Calculated properties

Compound, Symmetry, System, Method, Remark, Volume per atom [A^3/atom], experiment
tetragonal ordered Hf0.5Ti0.5O2, "P-421m, no. 113", under biaxial strain of +0.5% in the (001) plane, PET-OMat-S (machine-learned potential), -, 11.8, -
FeCoAl2, I4/mmm, -, r2SCAN+rVV10, -, 11.3, -
monoclinic Rb2Ge2Se5, "P21/c, no. 14", -, vdW-DF-C09, -, 33.3, -
rhombohedral Ni3Tl2SeS, "R3m, no. 160", -, PBEsol, -, 17.1, -
rhombohedral Ba2LiO2F, "R-3m, no. 166", -, HSE06, -, 21.5, -
Cs2AgBiBr6 double perovskite, -, -, CHGNet 0.3.0 (machine-learned potential), -, 37.8, -
rhombohedral NaRuS3, "R-3, no. 148", -, PBEsol, -, 20.3, -
Pb5Hf3Ti2O15, R3m, at 10 GPa, PBEsol, -, 12.6, -
CsCl-type CoFe, -, "ε_[001] = -0.8%, uniaxial", PET-OMat-S (machine-learned potential), -, 11.5, unstrained CoFe (Pm-3m): volume 11.66 Å³/atom (diffraction)
2H-InAs, -, "ε_[0001] = +1%, uniaxial", rMS-RPBEl, -, 29.4, unstrained InAs (F-43m): volume 27.79 Å³/atom (diffraction)
tetragonal Ba2BiI, "P4/mmm, no. 123", -, PET-OMat-S (machine-learned potential), -, 46.5, -
tetragonal PbVNO2, "P4/mmm, no. 123", -, PBEsol, -, 11.4, -
orthorhombic AlGa2NAs2, "Imm2, no. 44", -, r2SCAN, -, 18.1, -
Pd3In, Fm-3m, -, PET-OMat-S (machine-learned potential), -, 16.5, -
rhombohedral CoRh3P4S4, "R3, no. 146", -, PET-OMat-S (machine-learned potential), -, 14.8, -
monoclinic Pb6S5Se, "C2/m, no. 12", "ε_[100] = -0.8%, uniaxial", r2SCAN, -, 27.1, -
cubic La2FeScSe6, "Fm-3m, no. 225", -, MACE-MPA-0 (machine-learned potential), -, 23.8, -
monoclinic Au2InSb, "Pm, no. 6", -, r2SCAN, -, 22.1, -
orthorhombic TiNb5NiPt, "Pmm2, no. 25", under biaxial strain of -1.5% in the (100) plane, r2SCAN, -, 16.2, -
monoclinic Cu2HgSnSSe3, "Cm, no. 8", -, PBEsol, -, 23.3, -
tetragonal PtPd2Cu9, "P4/mmm, no. 123", -, EAM (force field), -, 12.4, -
tetragonal ordered GaTe0.5S0.5, "P4/mmm, no. 123", under an applied pressure of 4 GPa, PET-OMAD-S (machine-learned potential), -, 20.1, -
orthorhombic Sc2MnNi3, "Cmmm, no. 65", -, PBEsol, -, 13.9, -
cubic Sc3FeIn, "Pm-3m, no. 221", -, r2SCAN, -, 22.1, -
trigonal TlNiInF6, "P312, no. 149", -, PBEsol, -, 17.0, -
triclinic Co9AgCu2, "P-1, no. 2", under biaxial strain of -1.5% in the (001) plane, MACE-MPA-0 (machine-learned potential), -, 11.6, -
Zr2TiMoN4, P2/m, +3% biaxial strain in the (100) plane, PBEsol, -, 11.0, -
monoclinic MoAsO5, "C2/c, no. 15", under an applied pressure of 4 GPa, r2SCAN, -, 12.2, -
cubic ZrRu2Sn, "Fm-3m, no. 225", -, MS-B86bl, -, 16.6, -
cubic ErAuAg4, "F-43m, no. 216", -, PBEsol, not the ground state, 18.8, -
monoclinic Y4N2STe2, "C2/m, no. 12", "ε_[001] = +1.6%, uniaxial", r2SCAN, -, 24.5, -
La2AsPO8, I-4, +2% uniaxial strain along [100], PET-OMAD-S (machine-learned potential), "doubtful: the cells may differ in a second way, such as a distortion that only some of them made, so their differences needn't come from the stated change", 13.2, -